1. ScW(100) surface (P4/nmm), 11.2-Å-thick slab: HISS electron work function 3.30 eV
2. NbRh2Al3, thin film exposing the (110) face, thickness ≈ 8 Å, indices referred to the ordered cell, Ag substituted for the outermost Al: BEEF-vdW electron work function 4.83 eV
3. Au5Zn2Ga2, thin film exposing the (001) face, thickness ≈ 10 Å, indices referred to the ordered cell, Pt substituted for the outermost Au: DFT (r2SCAN) electron work function 4.31 eV
4. Zr3Ir2RhAl3(10-10) surface (P-62m), 6.1-Å-thick slab: hybrid DFT (HSE06) electron work function 3.52 eV
5. In2Sb4Se4Te5, Ti substituting for Sb (site 2 of 4) in a sheet, 1 in 8: WC (remark: doubtful) electron work function 4.44 eV
6. VZrCN(11-20) surface (R-3m), 4.6-Å-thick slab: hybrid DFT (HSE06) electron work function 3.32 eV
7. titanium ditelluride (P63mc), 2D sheet, 4-layer: r2SCAN+D3(BJ)-ATM+SOC electron work function 4.95 eV; vs experimental value: TiTe2 (1T-CdI2 type, P-3m1): work function 5.5 eV ((001) face, very-low-energy electron diffraction)
8. Ti5In(010) surface (Amm2), 8.8-Å-thick slab: DFT (r2SCAN) electron work function 3.34 eV
9. Ti6N5(110) surface (C2/m), 12.8-Å-thick slab: BEEF-vdW electron work function 3.51 eV
10. SrFeCoSi2(100) surface (I-4m2), 5.9-Å-thick slab: hybrid DFT (HSE06) (remark: doubtful) electron work function 3.41 eV
11. Co5Pd(10-10) surface (P-3m1), 8.8-Å-thick slab: HISS (remark: doubtful: the cells may be in different spin or electronic states, so their differences needn't come from the stated change) electron work function 4.23 eV
12. NbBSe (R-3m), 2D sheet, layer count 1: vdW-DF-C09 electron work function 5.07 eV
13. Sc3Se2S(001) surface (Immm), 5.7-Å-thick slab: HISS electron work function 2.91 eV
14. ScCr2Ga4 (I4/mmm), (101) surface, 7.8 Å film: SOGGA (remark: doubtful) electron work function 4.68 eV
15. tin ditelluride (R-3m), 2D sheet, 2-layer: rev-vdW-DF2 electron work function 5.21 eV
16. Rh2Pt(110) surface (I4/mmm), 9.5-Å-thick slab: rev-vdW-DF2 electron work function 5.58 eV
17. CaMg2Cu4, thin film exposing the (100) face, thickness ≈ 13 Å, indices referred to the ordered cell, Co substituted for the outermost Cu: DFT (PBEsol) electron work function 4.04 eV
18. ScHfIr2 (P4/mmm), (110) surface, 11.0 Å film: r2SCAN+SOC electron work function 4.27 eV
19. TaV5C6 (C2/m), (010) surface, 13.3 Å film: hybrid DFT (HSE06) electron work function 4.36 eV
20. TiCoAl(010) surface (Cmcm), 10.4-Å-thick slab: HSE12 electron work function 4.38 eV
21. MgAlB4(11-20) surface (P6/mmm), 9.1-Å-thick slab: DFT (PBEsol) electron work function 4.63 eV
22. Sc3Rh4Cu (R-3m), (10-10) surface, 6.4 Å film: rev-vdW-DF2 electron work function 4.11 eV
23. CaIrP, thin film exposing the (100) face, thickness ≈ 8 Å, indices referred to the ordered cell, Ba substituted for the outermost Ca: DFT (r2SCAN) (remark: doubtful) electron work function 2.99 eV
24. Sr3In4Ge2(010) surface (C2/m), 6.9-Å-thick slab: WC electron work function 3.04 eV